First-principles data

Compound; Space group; Case; Theory; Remark; Result; expt.
WNaO3; C2/m; u: 4.0, double counting: following, kelvin: 600; r2SCAN+DMFT at 600 K with U = 4 eV, paramagnetic; -; "paramagnet's gap by DMFT 0.0 eV; mass enhancement by DMFT 1.16; electronic heat capacity coefficient γ by DMFT, per formula unit 2.4 mJ/(mol K²); paramagnet's largest lasting local moment along one axis by DMFT 0.14 μB; largest instantaneous local moment along one axis by DMFT 1.56 μB"; -
Au5Ba; P6/mmm; compare: mixture; RPBE; -; "volume in RPBE 23.66 Å³ per atom; formation energy in RPBE -0.463 eV per atom"; volume = 21.23 Å³/atom (diffraction)
V7S8; P3_121; -; r2SCAN meta-GGA; -; volume 16.2 Å³ per atom; -
Pd2Nb5Mo2N6; R3m; (0001) surface; r2SCAN meta-GGA; on (0001), next to Pd; "barrier to splitting adsorbed H2 in r2SCAN 0.16 eV; transition-state energy for splitting H2 in r2SCAN -0.15 eV; energy of H2's fragments side by side in r2SCAN -0.78 eV"; -
SnMn2N3 (001); Cmc2_1; -; r2SCAN meta-GGA; -; surface energy 1.11 J/m²; -
AlPt3 (101); P4/mbm; -; r2SCAN meta-GGA; on (101), nearest to Al and Pt; "barrier to splitting adsorbed H2O in r2SCAN 0.48 eV; energy of H2O's fragments side by side in r2SCAN -0.94 eV; transition-state energy for splitting H2O in r2SCAN -0.26 eV"; -
Cu2SiSe2S (010); Cc; slab: large; the study of adsorption in HSE06 (starting from r2SCAN's structures); at this coverage; adsorption energy of H by HSE06 0.10 eV; -
V3InO9; C2/c; -; r2SCAN meta-GGA; -; "shear modulus 21 GPa; Young's modulus 52 GPa"; -
BiGe3Te4 (301); Pm; -; optB86b-vdW; -; surface energy 0.40 J/m²; -
ordered In1.5Ga0.5S3; I4_1/amd; -; r2SCAN meta-GGA; -; "density 4.42 g/cm³; energy above competing phases 23 meV/atom; cohesive energy 3.54 eV/atom"; -
MgY3N; Pm-3m; -; r2SCAN meta-GGA; -; bulk modulus 75 GPa; -
MnAg2TeO6; Imma; -; r2SCAN+U+rVV10; -; magnetic moment 0.30 μB per atom; -
Zn3SeS2; Cc; interstitial H; the study of a defect (r2SCAN, against HSE06's band edges); -; defect's formation energy in mid-gap, under the growth that favours it 2.06 eV; -
ε-InNi (0001); P6/mmm; slab: large; RPBE; -; "adsorption energy of H by RPBE -0.69 eV; adsorption energy of Cl by RPBE -0.97 eV; adsorption energy of H less that of Cl by RPBE 0.28 eV"; -
Cd5MgCs4Te2S6; P2_1; start: r²SCAN; GW (G0W0@r2SCAN); -; calculated band gap 3.57 eV; -
CrMo7S14; R3; -; r2SCAN+rVV10; -; "density 4.94 g/cm³; energy above competing phases 74 meV/atom; cohesive energy 4.93 eV/atom; states at Fermi level 0.27 per eV per atom"; -